DFT results

We ran r²SCAN on B<sub>4</sub>Rh<sub>5</sub>Sr<sub>2</sub> (Fmmm) and found that its optical reflectivity R at 450 nm is 41 %, its optical reflectivity R at 550 nm is 46 %, its optical reflectivity R at 633 nm is 53 % and its optical reflectivity R at 650 nm is 54 %.

As measured, Cs (Im-3m) has a volume of 111.66 Å³/atom (78 K, diffraction). When Cs-I is calculated with r²SCAN, the average volume per atom is 124 Å3/atom.